We ran PBE on a sheet of InGaSe2 (remark: doubtful: it includes the strain energy of another functional's geometry) and found that its mixing energy relative to isostructural InSe and GaSe sheets is 12.77 meV atom⁻¹.

We ran revPBE on a (001) slab of magnesium zinc oxide Mg4Zn3O7 (space group C2/m, no. 12) (13.4 Å thin film) and found that its calculated minimum direct band gap is 2.390 eV.

We ran PBEsol on the (001) surface of GaAlS3 (space group C2/m) (20.3 Å film) and found that its ionisation energy is 6.52 eV.

When the zirconium molybdenum selenide ZrMoSe4 (space group Cm, no. 8) is calculated with PBE+D3(BJ), the heat of formation is -0.85 eV atom⁻¹.

When O-site N (N(O)) in VO2(R) (sublattice concentration 1/16) is calculated with PBE, the density of states within about 0.4 eV of the Fermi energy is 0.696 states/eV per atom.

When a neutral Ge-on-Se antisite (next to 3 Sb) in a sheet of GeSb2Se2Te2 (28-atom cell) is calculated with PBEsol, the thickness between the outermost atoms is 10.95 angstrom, the mean radial displacement of the defect's first coordination shell (positive outward) is -0.126 angstrom and the maximum displacement of a host atom from its unrelaxed position is 0.183 angstrom.

We ran PBE on ZrTiNbN3 (space group I4mm) (under -1% of biaxial strain in the (001) plane) and found that its density of states within about 0.4 eV of the Fermi energy is 0.397 states/eV per atom.

When Sc-site Sn (SnSc) (next to 4 S and 2 Se) in a sheet of Sc4S3Se3 (sublattice concentration 1/8) is calculated with PBE (remark: doubtful), the workfunction is 5.53 eV.

When O substituting for N (site 2 of 4) in Ge3N4 (space group P31c) (1 in 16) is calculated with LDA, the calculated largest energy gap near the Fermi level is 1.602 eV and the calculated occupied-unoccupied gap is 0.000 eV.

We ran HSE06@PBE on BaCdSbF (100) (space group P4/nmm, no. 129) (6.8 Å thin film) and found that its calculated minimum direct band gap is 0.965 eV.

We ran PET-OMat-S+D3(BJ) (machine-learned potential) on a sheet of yttrium selenide Y2Se3 (space group R-3m, no. 166) (1L nanosheet) and found that its cleaving energy is 0.32 J/m^2.

We ran PET-OMAD-S+D3(BJ) (machine-learned potential) on a (100) slab of scandium gallium nitride ScGaN2 (space group Pmn21, no. 31) (8.3 Å thin film) and found that its surface energy is 1.88 J/m^2.

When a sheet of Sb2SeTe2 (space group Pm, no. 6) (2L) is calculated with HSE06@PBE, the calculated electronic band gap is 0.59 eV. As measured, bulk Sb2SeTe2 (R-3m) has a band gap of 0.34 eV (296 K, optical transmission).

When Mo3Ni (space group Pm-3m) is calculated with PBEsol, the a is 3.826 angstrom, the ρ_calc is 10.28 g cm⁻³, the mean distance to the closest neighbouring atom is 2.705 angstrom and the shortest interatomic contact is 2.705 angstrom.

When O-site P (PO) in stolzite (PbWO4) (sublattice concentration 1/16) is calculated with PBEsol, the c-axis lattice parameter is 12.21 angstrom, the mean dopant–nearest-neighbour distance is 2.288 angstrom and the volume change per atom is 4.565 %.

We ran revTPSS on cubic CsO4Cl (001) (12.1 Å thin film) (remark: doubtful: it includes the strain energy of another functional's geometry) and found that its surface energy is 0.03 J/m^2.

We ran EAM (force field) on PtNiCu2 intermetallic (space group Pmm2, no. 25) and found that its cell volume per atom is 11.8 Å3/atom.

When a sheet of lead cadmium telluride PbCdTe2 (space group R3m, no. 160) (2L) is calculated with vdW-DF-cx (remark: doubtful), the ionisation energy is 5.43 eV.

We ran LDA on Ge3Si5 (space group Cm, no. 8) and found that its a is 14.40 angstrom, its b lattice parameter is 3.866 angstrom and its c-axis lattice parameter is 6.683 angstrom.

We ran LDA on C-site P (PC) in LaB5C (space group P4mm, no. 99) (sublattice concentration 1/4) (remark: doubtful: it includes the strain energy of another functional's geometry) and found that its energy of substitution is 2.04 eV.

We ran PET-MAD-S 1.6 (machine-learned potential) on a (001) slab of indium chloride InCl (space group Cmcm, no. 63) (13.4 Å thin film) and found that its surface energy is 0.16 J/m^2.

When a sheet of BiSb3Se4Te2 is calculated with PBE, the heat of formation is -0.21 eV atom⁻¹.

We ran PBEsol on the lead cadmium selenide PbCdSe2 (space group Pmn21, no. 31) and found that its cell volume per atom is 26.2 Å3/atom.

When SiGeC2 (100) (space group P-4m2, no. 115) (film thickness: 4.7 Å, termination: H) is calculated with HSE06@PBE, the conduction band minimum below the vacuum level is 1.80 eV.

When a (010) slab of Ag2Ni3Sn2 intermetallic (space group Cm, no. 8) (6.0 Å thin film) is calculated with r2SCAN, the density of states within about 0.2 eV of the Fermi energy is 0.673 states/eV per atom.

We ran MACE-MPA-0 (machine-learned potential) on SrPbTi2O6 (space group Fm-3m) and found that its cell volume per atom is 12.4 Å3/atom.

When a (11-20) slab of vanadium niobium nitride VNbN2 (space group P-6m2, no. 187) (7.1 Å thin film) is calculated with PBEsol, the density of states within about 0.2 eV of the Fermi energy is 0.425 states/eV per atom and the spin polarization P close to the Fermi level is -6.97 %.

When In3PAsSb (space group Imm2, no. 44) is calculated with PBE, the a is 4.431 angstrom, the b lattice parameter is 4.431 angstrom, the c-axis lattice parameter is 18.75 angstrom, the ρ_calc is 5.160 g cm⁻³, the mean distance to the closest neighbouring atom is 2.682 angstrom and the shortest interatomic contact is 2.630 angstrom.

We ran PBEsol on the zirconium phosphide ZrP2 (space group Pnma, no. 62) and found that its cell volume per atom is 16.2 Å3/atom. Experiment gives it a volume of 16.69 Å³/atom (diffraction).

When Li2Sr2CTe (100) (space group Pmn21, no. 31) (6.2 Å thin film) is calculated with PBE+D3(BJ) (remark: doubtful: it includes the strain energy of another functional's geometry), the surface energy is 0.47 J/m^2.

We ran r2SCAN on beta-AgAlO2 (010) (6.9 Å thin film) and found that its mean distance to the closest neighbouring atom is 1.854 angstrom, its distance between the top and bottom atomic planes of the slab is 5.882 angstrom and its shortest interatomic contact is 1.690 angstrom.

We ran PW91 on CaZn2AsSb (space group P3m1, no. 156) (remark: doubtful: it includes the strain energy of another functional's geometry) and found that its heat of formation is -0.54 eV atom⁻¹.